Simulation summary

NbTe4 (P4/mcc) was studied in GGA-PBEsol, where its formation energy per atom equals -0.3 eV per atom.
macedonite (lead(II) titanate) (-0.8% (001) biaxial strain) was studied in GGA-PBE (remark: doubtful: it relaxed to a cell whose proportions differ from the given one's by over 8%), where its lowest zone-center optical phonon frequency (negative if imaginary) equals 96.63 1/cm.
wurtzite aluminium antimonide (-2.25% (10-10) biaxial strain) was studied in GW (G0W0@PBE), where its calculated bandgap energy equals 1.4 eV. Experiment gives unstrained AlSb (phase not stated) a band gap of 1.6 eV (indirect, conduction minimum at X).
Within r²SCAN, L12 Cu3Ag (Pm-3m) (+1% biaxial strain in the (001) plane) is found to have a density of 9.501 g/cm³, a ⟨d<sub>NN</sub>⟩ of 2.632 Å, a minimum first-shell coordination distance d<sub>min</sub> of Cu of 2.632 Å, a largest Cu–ligand distance in the first coordination shell of 2.664 Å and an ε<sub>zz</sub> (z normal to the (001) plane) of -1.438 %.
L1₁-ordered CuPt was studied in LAK, where its average volume per atom equals 14 A^3/atom.
Within MACE-MPA-0 (machine-learned potential), CdCoO<sub>2</sub> (cadmium cobalt oxide) (R-3m) (-3.6% (11-20) biaxial strain) is found to have a strain energy per atom of 24.53 meV per atom and an average in-plane normal stress (+ tensile, − compressive) of -9.242 GPa.
δ-HAlO<sub>2</sub> (Pmn2<sub>1</sub>) was studied in r²SCAN, where its density equals 3.530 g/cm³, its ⟨d<sub>NN</sub>⟩ equals 1.359 Å, its a-axis lattice constant equals 2.832 Å, its b-axis lattice constant equals 4.227 Å, its unit-cell parameter c equals 4.715 Å and its ⟨d⟩ from the Al site to its 6 NNs equals 1.924 Å. Experiment gives it a density of 3.533 g/cm³ (δ) and a = 2.832, b = 4.224, c = 4.713 Å (diffraction, on the paper's own axes).
FeTeS (Pmn2<sub>1</sub>) was studied in HSE, where its calculated minimum direct band gap equals 1.444 eV.
LaHfNO<sub>2</sub> (I2<sub>1</sub>2<sub>1</sub>2<sub>1</sub>) was studied in r²SCAN, where its largest O–ligand distance in the first coordination shell equals 2.174 Å.
ScPb<sub>2</sub>TaO<sub>6</sub> (scandium lead tantalum oxide) (Amm2) was studied in SevenNet-0+D3(BJ) (machine-learned potential), where its average volume per atom equals 14 A^3/atom.
Within GGA-PBEsol, In2Al2P3Sb (Amm2) (Imm2 order) is found to have an energy per atom referenced to the Cmm2 atomic arrangement of 8.646 meV per atom.
BiSbS3 (C2) (+2.4% biaxial strain in the (100) plane) was studied in GGA-PBE, where its electron effective mass equals 0.45 m₀.
Within HSE, TaVO<sub>5</sub> (tantalum vanadium oxide) (P2<sub>1</sub>/m) (+3% (010) biaxial strain) is found to have a calculated minimum direct band gap of 3.248 eV.
Within GGA-PBEsol, β-YPS is found to have an electron effective mass of 0.50 m₀.
Within Stillinger-Weber (force field), ordered Cd<sub>0.5</sub>Zn<sub>0.5</sub>Se<sub>0.5</sub>Te<sub>0.5</sub> (P3m1) (uniaxially strained by +1.6% along [11-20], zero transverse strain) is found to have a lowest zone-center optical phonon frequency (negative if imaginary) of 68.44 1/cm.
Ga2AlPAs2 (I-4m2) (+2% biaxial strain in the (001) plane) was studied in GGA-PBE (remark: doubtful), where its static ε<sub>r</sub> equals 14.
Within GGA-PBEsol, a 2D sheet of ZrVSe<sub>2</sub>Te<sub>2</sub> (in-plane ε<sub>xx</sub> = ε<sub>yy</sub> = +0.8%) (remark: doubtful) is found to have a vacuum work function of 4.9 eV.
Na<sub>3</sub>In<sub>2</sub>Cl<sub>5</sub> (sodium indium chloride) (C2/m) (fixed Na<sub>3</sub>Ag<sub>2</sub>Cl<sub>5</sub> cell) was studied in AM05 (remark: doubtful), where its electron effective mass equals 0.65 m₀.
Within PET-MAD-S 1.6 (machine-learned potential), NiAl<sub>2</sub> intermetallic (P-3m1) is found to have an average volume per atom of 13 A^3/atom.
Gd2Mn12Co5 (R-3m) was studied in PBE+U, where its a-axis lattice constant equals 8.596 Å and its unit-cell parameter c equals 11.85 Å.
CaCdSi<sub>2</sub>O<sub>6</sub> (C2/c) (fixed CaZnSi<sub>2</sub>O<sub>6</sub> cell) was studied in r²SCAN, where its calculated minimum direct band gap equals 4.955 eV.
aluminium nitride (AlN) (Fm-3m) (at a pressure of 10 GPa) was studied in LAK, where its shear modulus (VRH average) equals 277.0 GPa, its VRH Young's modulus equals 645.0 GPa and its enthalpy difference with respect to wurtzite equals 83.46 meV per atom. Experimentally, AlN (P63mc) at ambient pressure has a shear modulus of 131 GPa (ceramic, average over several tests, plate impact tests). Experimentally, AlN (hexagonal, P63mc) at ambient pressure has a Young's modulus of 330 GPa.
AuCu2AsS4 (P-42m) was studied in TPSS, where its average DOS within approximately ±0.2 eV of the Fermi level equals 0.442 states/eV per atom.
molybdenum (Mo) was studied in PW91, where its C<sub>44</sub> equals 97.43 GPa, its Poisson's ratio (Voigt–Reuss–Hill average) equals 0.306, its longitudinal wave velocity of the polycrystalline aggregate equals 6.419 km/s, its transverse acoustic velocity v<sub>T</sub> in polycrystalline form equals 3.393 km/s and its elastic Debye temperature θ<sub>D</sub> equals 449.6 K. When it is measured, the C44 is 110 GPa (single crystal, 293 K, ultrasonic), the Poisson's ratio is 0.3, the longitudinal speed of sound is 6.29 km/s (293 K), the transverse speed of sound is 3505 m/s (293 K) and the Debye temperature is 460 K (calorimetric, low-temperature specific heat).